crystal & symmetry & case & functional & DOS within ~0.2 eV of E_F [states/eV per atom] & Fermi-surface average of v_F [10⁵ m/s] & spin polarization P close to the Fermi level [%] & largest on-site spin moment [μ_B] & E_strain [meV per atom] & half-trace of the in-plane stress tensor (compression negative) [GPa] & observed \\
\hline
MnAu₂ & I4/mmm, no. 139 & ε_biax = +2.4% in the (001) plane & rSCAN & 0.349 & 8.189 & -21.23 & 4.138 & 6.598 & 3.111 & unstrained MnAu2 (I4/mmm): ordered moment = 3.5 μB (for Mn) \\